Computed values

Compound & Symmetry & Case & measured & Theory & Average volume per atom [Å³ per atom] \\
\hline
CsCl-type RuZr & - & - & volume 17.16 Å³/atom (diffraction) & GGA-PBE & 17 \\
cubic rhodium & #225 & at p = 15 GPa & Rh (Fm-3m) at ambient pressure: volume 13.75 Å³/atom (diffraction) & GFN1-xTB (tight binding) & 13 \\
Ca4Te3Se & Pm-3m & - & - & PET-OMAD-S (machine-learned potential) & 30 \\
rock-salt ScN & Fm-3m & +0.75% biaxial strain in the (001) plane & unstrained ScN (Fm-3m): volume 11.39 Å³/atom (diffraction) & GGA-PBEsol & 11 \\
diamond cubic tin & - & +1.5% equibiaxial strain in (001) & unstrained Sn (Fd-3m): volume 34.19 Å³/atom (diffraction) & GFN1-xTB (tight binding) & 35 \\
4H hexagonal silver & - & at p = 7.5 GPa & Ag (P63/mmc) at ambient pressure: volume 18.04 Å³/atom (diffraction) & r²SCAN & 16 \\
rocksalt lanthanum monosulfide & - & - & volume 24.24 Å³/atom (diffraction) & r²SCAN & 26 \\
rhombohedral CdHgSe₂ & #160 & - & - & Stillinger-Weber (force field) & 28 \\
tetragonal AlBN₂ & #115 & - & - & GGA-PBEsol & 8 \\
tetragonal CaPbTe₂ & #123 & - & - & PET-OMAD-S (machine-learned potential) & 32 \\
TiAl3-type Ga₃Ta & - & - & volume 16.05 Å³/atom (diffraction) & SevenNet-l3i5 (machine-learned potential) & 16 \\
antiperovskite InLa₃N & #221 & - & volume 26.96 Å³/atom (diffraction) & MACE-MPA-0 (machine-learned potential) & 27 \\